Computed values

| compound | space group | system | method | result | experimental value |
|---|---|---|---|---|---|
| rhombohedral Rh2Pt3Cu2 | #160 | - | PET-OMat-S (machine-learned potential) | bulk modulus B_0 206 GPa | - |
| CrSn2TaO8 | Immm | - | r2SCAN+rVV10 | atomic volume 11.4 Å³ per atom | - |
| triclinic C6H14N4O4S2 | #2 | under an applied pressure of 1 GPa | vdW-DF3-opt2 | calculated E_g 2.30 eV | - |
| Ti2MnIr2PdAl2 | P-4m2 | +0.8% biaxial strain in the (001) plane | r²SCAN | mean density of states in a window of roughly ±0.2 eV centred on E_F 0.311 states/eV per atom; mean biaxial stress (tension positive) 1.890 GPa | - |
| hcp Ti | - | biaxial ε_∥ = -0.5%, (11-20) plane | GFN1-xTB (tight binding) | strain-induced change in total energy 0.121 meV atom⁻¹; mean biaxial stress (tension positive) -1.198 GPa | - |
| orthorhombic ZrSi5Ge6 | #21 | - | PET-OMat-S (machine-learned potential) | formation enthalpy 0.17 eV/atom | - |
| cubic TiCo | #221 | - | PBEsol | net magnetic moment μ 0.35 μ_B/atom | - |
| tetragonal Ba2TiO4 | #139 | - | rigid-ion Morse (force field) | atomic volume 15.3 Å³ per atom | Ba2TiO4 (P21/c): volume 17.61 Å³/atom (diffraction) |
| orthorhombic Zr2Te | #63 | - | PBEsol | mean density of states in a window of roughly ±0.2 eV centred on E_F 0.716 states/eV per atom | - |
| tetragonal ZrNbSi2Bi2 | #99 | - | HSE06 | calculated E_g 0.00 eV | - |
| Co8ZnInAl6 | Fmmm | - | MACE-MPA-0 (machine-learned potential) | Hill shear modulus 99.28 GPa; VRH-averaged elastic modulus E 250.6 GPa; Poisson's ratio from the Hill-averaged bulk and shear moduli 0.262; longitudinal wave velocity of the polycrystalline aggregate 6.643 km s⁻¹; S-wave velocity of the polycrystalline material 3.772 km s⁻¹; θ_D from the mean sound velocity 543.9 K | - |
| cubic Xe | #229 | under an applied pressure of 1.5 GPa | HSE06+D3 | calculated min. direct gap 7.473 eV | Xe (solid, Fm-3m) at ambient pressure: band gap 9.28 eV (exciton absorption spectrum) |
| hexagonal YNi2Cd | #194 | - | r²SCAN | mean density of states in a window of roughly ±0.2 eV centred on E_F 0.535 states/eV per atom | - |
| Hg2GeSe4 | I-42m | - | HSE06 | calculated min. direct gap 1.418 eV; median energy of optical excitations 5.013 eV | Hg2GeSe4 (I-4): band gap 1.17 eV (powder, UV-vis diffuse reflectance) |
| NbMoCo | Cm | at 2.5 GPa | PBEsol | mean density of states in a window of roughly ±0.4 eV centred on E_F 1.024 states/eV per atom | - |
| monoclinic Pb2SiGe2 | #8 | -1% axial strain in the [100] direction | r²SCAN | longest center-to-vertex distance in the Ge coordination polyhedron 2.770 Å; mean transverse normal strain 0.251 % | - |